SrMgSn₂Se₄ [Cmmm, no. 65], (100) plane strained biaxially by +1.5% / PBEsol / total energy per atom referenced to zero strain 3.654 meV atom⁻¹ / mean in-plane stress (negative in compression) 1.520 GPa
Cu₂VTe₃ [P2₁/m, no. 11] / r²SCAN+D3(BJ) / magnetic moment 0.22 μB per atom
Nb6FeSb2 [P-62m], on the lattice of Zr6FeSb2 / AM05 / DOS within ~0.2 eV of EF 0.943 states/eV per atom
Al₂IrCrO₈ [Cmmm, no. 65] / PET-OMat-S (machine-learned potential) (remark: without LO-TO splitting) / highest-frequency Γ mode without LO–TO splitting 770 cm-1
HfNbSi₂C₄ [P3m1, no. 156] / PET-OMat-S (machine-learned potential) / bulk elastic modulus 174 GPa
Cd3Zn5Se4Te4 [R3m], -2.25% uniaxial strain along [0001] / HSE06 / calculated lowest direct bandgap 1.037 eV
Sr2HFBr2 [P-4m2], on the lattice of Ba2HFBr2 / r2SCAN (remark: doubtful) / harmonic average of the effective mass of holes over crystal directions 1.381 m0
WAg₂Ni₂ [C2/m, no. 12], (001) plane strained biaxially by -2% / r2SCAN / average volume per atom 14.3 Å^3/atom
Ba₃GaO₄F [I4/mcm, no. 140] / SevenNet-l3i5 (machine-learned potential) / lowest zone-center optical phonon frequency (negative if imaginary) 24.91 cm-1
bismuth oxytelluride [I4/mmm, no. 139], (100) plane strained biaxially by +0.8% / r2SCAN / lattice constant c 12.89 Å / volumetric mass density 9.315 g/cm^3 / mean nearest-neighbor separation 2.564 Å / minimum first-shell coordination distance d_min of O 2.341 Å / longest O–neighbour distance in the first coordination sphere 2.355 Å / (100) out-of-plane strain -0.600 %; vs experimental value: unstrained Bi2O2Te (tetragonal layered, I4/mmm): a = 3.98, c = 12.7 Å
GaAlS₃ [Cmc2₁, no. 36], -2.25% (010) biaxial strain, out-of-plane dimension fixed / PBE0 / calculated lowest direct bandgap 4.569 eV
WNi₃ [Pmmn, no. 59] / TM / formation energy from the elements -0.09 eV atom⁻¹